Simulation summary

HSE06 run on Ba2LaTaSe6 (barium lanthanum tantalum selenide) (R-3) finished: K0 = 50 GPa
PET-OMAD-S (machine-learned potential) run on Zr2PtPdAl2 intermetallic (P-6m2) finished: K0 = 135 GPa
HSE06 run on fluorite-type CoSi2 (Fm-3m), +2% biaxial strain in the (111) plane, other dimensions held finished: electronic DOS in a window of about ±0.2 eV centered on the Fermi energy = 0.274 states/eV per atom, average electron speed at the Fermi level = 9.390 10⁵ m/s
rigid-ion Morse (force field) run on GeMg2O4 (Fd-3m), uniaxial strain ε = +2.4% along [001] finished: strain energy per atom = 3.105 meV atom⁻¹, uniaxial stress (tension positive) = 3.967 GPa
PBEsol run on KSnAs (R3m) (remark: doubtful) finished: one-third of the trace of the high-frequency dielectric tensor = 10.63, long-wavelength refractive index n∞ averaged over polarisation directions = 3.260
PBEsol run on Cu2Co2PtNi (P4/mmm), -0.5% biaxial strain in the (001) plane finished: lowest zone-center optical phonon frequency (negative if imaginary) = 88.16 cm^-1
SevenNet-l3i5 (machine-learned potential) run on YCuSn intermetallic (P6_3mc) finished: lowest zone-center optical phonon frequency (negative if imaginary) = 91.87 cm^-1
Stillinger-Weber (force field) run on Hg3S2Se2Te2Zn3 (Cm) finished: arithmetic mean of the Voigt and Reuss shear moduli = 24.77 GPa, aggregate Young's modulus Y (VRH) = 65.91 GPa, highest phonon frequency at q = 0 for the cell used in the calculation = 412.6 cm^-1, E_mix (ref. Hg3Zn3Se4Te2 and Hg3Zn3S4Te2, both Cm) = -4.805 meV atom⁻¹, Poisson's ratio (Voigt–Reuss–Hill average) = 0.331, aggregate compressional wave velocity VP = 3.812 km/s
r²SCAN run on Sr2Li2HfSe5 (C2/m) finished: volume = 24.5 Å³/atom
r²SCAN run on ordered Mg0.75Zn0.25Se (R-3m) finished: volume = 20.0 Å³/atom
r²SCAN run on CdTe (cadmium telluride), uniaxial strain ε = +1% along [111] finished: volume = 35.4 Å³/atom; vs experimental value: unstrained CdTe (F-43m): volume = 34.01 Å³/atom (diffraction)
EAM (force field) run on NiCu2Al intermetallic (P4/mmm) finished: volume = 12.9 Å³/atom
r²SCAN-L run on Pt10InSn intermetallic (C2/m) finished: electronic DOS in a window of about ±0.4 eV centered on the Fermi energy = 0.866 states/eV per atom, E_mix (ref. Pt5In and Pt5Sn, both C2/m) = -2.684 meV atom⁻¹
HSE06 run on CHfNZr (I4_1md) finished: volume = 12.2 Å³/atom
r²SCAN run on HfAg2 intermetallic (P4/nmm) finished: arithmetic mean of the Voigt and Reuss shear moduli = 39.86 GPa, aggregate Young's modulus Y (VRH) = 106.7 GPa, C11 = 161.4 GPa, C12 = 73.08 GPa, C13 = 100.3 GPa, C33 = 125.8 GPa
r²SCAN run on C54 TiGe2 (Fddd), +2% biaxial strain in the (100) plane finished: calculated electronic band gap = 0.00 eV; vs experimental value: unstrained TiGe2 (Fddd): band gap = 0 eV (metallic, no gap)